Simulation summary

Ag2HgCl2Br2 (space group C2), +1.12% shear strain between [001] and [010] by DFT (r2SCAN) (remark: without LO-TO splitting) -> highest Γ-point phonon frequency 217 cm⁻¹
SrWS4 (space group I4_1/a) by PET-OMat-S (machine-learned potential) (remark: without LO-TO splitting) -> highest Γ-point phonon frequency 462 cm⁻¹
LiNbO3-type MgTiO3 (space group R3c) by N12 (remark: without LO-TO splitting) -> highest Γ-point phonon frequency 789 cm⁻¹; vs experiment: MgTiO3 (R-3): highest zone-centre phonon = 714 cm⁻¹ (powder, 293 K, Raman spectroscopy)
rhombohedral Sb (space group R-3m), [1-100], [0001] shear strain component = +2.25% by DFT-PBEsol (remark: without LO-TO splitting) -> highest Γ-point phonon frequency 140 cm⁻¹; vs experiment: unstrained Sb (R-3m): highest zone-centre phonon = 150.8 cm⁻¹ (single crystal, 290 K, femtosecond pump-probe reflectivity)
YPdAgGe2 (space group I-4m2) by DFT-PBEsol (remark: without LO-TO splitting) -> highest Γ-point phonon frequency 282 cm⁻¹
MoSi2-type Au2Al, (001) plane strained biaxially by -0.5% by SOGGA (remark: without LO-TO splitting) -> highest Γ-point phonon frequency 217 cm⁻¹
Mg2Zn2S3Te (space group P3m1) by WC (remark: without LO-TO splitting) -> highest Γ-point phonon frequency 392 cm⁻¹
ordered In0.75Ga0.25Se0.75S0.25 (space group Cm), +1% uniaxial strain parallel to [001] by r²SCAN+D3(BJ) (remark: without LO-TO splitting) -> highest Γ-point phonon frequency 286 cm⁻¹
Al3BP3As (space group Pmm2), +1% biaxial strain in the (001) plane by DFT-PBEsol (remark: without LO-TO splitting) -> highest Γ-point phonon frequency 632 cm⁻¹
ordered Hg0.25Zn0.75Se (space group P-43m) by PET-OMat-S (machine-learned potential) (remark: without LO-TO splitting) -> highest Γ-point phonon frequency 194 cm⁻¹
ordered Mg0.25Zn0.75Se (space group Pm) by PET-OMat-S (machine-learned potential) (remark: without LO-TO splitting) -> highest Γ-point phonon frequency 290 cm⁻¹
Mg2RuGa3 (space group R-3m), -2% biaxial strain in the (0001) plane by DFT-PBEsol (remark: without LO-TO splitting) -> highest Γ-point phonon frequency 333 cm⁻¹
TiAuIn2 (space group P4/mmm), -1.2% uniaxial strain parallel to [001] by PET-OMat-S (machine-learned potential) (remark: without LO-TO splitting) -> highest Γ-point phonon frequency 214 cm⁻¹
In2AlBAs4 (space group Amm2), at a pressure of 4 GPa by DFT (LDA) (remark: without LO-TO splitting) -> highest Γ-point phonon frequency 570 cm⁻¹
Hf3In (space group Pm-3n), at a pressure of 6 GPa by hybrid DFT (HSE06) (remark: without LO-TO splitting) -> highest Γ-point phonon frequency 228 cm⁻¹
MgNaAgSnS4 (space group I-4), +2.4% uniaxial strain along [001], other dimensions held by DFT (r2SCAN) (remark: without LO-TO splitting) -> highest Γ-point phonon frequency 339 cm⁻¹